Simulation summary

optB88-vdW predicts that intermetallic ScCo<sub>2</sub> [Fd-3m, cubic] has a total magnetic moment per atom of 0.5 Bohr magnetons per atom.
DFT-LDA gives B2 IrLu [Pm-3m, cubic] a total magnetic moment per atom of 0.0 Bohr magnetons per atom.
AM05 predicts that scheelite-type GdLiF<sub>4</sub> has a total magnetic moment per atom of 1.2 Bohr magnetons per atom.
optB86b-vdW predicts that A15 PbNb<sub>3</sub> has a total magnetic moment per atom of 0.0 Bohr magnetons per atom.
r2SCAN+D3 gives β-pyrochlore Os<sub>2</sub>RbO<sub>6</sub> (remark: in its own antiferromagnetic order) a total magnetic moment per atom of 0.0 Bohr magnetons per atom.
r2SCAN+D3 predicts that C14 Fe<sub>2</sub>Sc [P6<sub>3</sub>/mmc, hexagonal] has a total magnetic moment per atom of 1.1 Bohr magnetons per atom. In the lab, it shows a net moment of 0.967 μB/atom (at 4.2 K, by magnetometry).
vdW-DF2 predicts that rocksalt UN has a total magnetic moment per atom of 0.9 Bohr magnetons per atom.
HSEsol gives the barium manganese arsenide BaMn<sub>2</sub>As<sub>2</sub> [I4/mmm, tetragonal] (remark: in its own antiferromagnetic order) a total magnetic moment per atom of 0.0 Bohr magnetons per atom.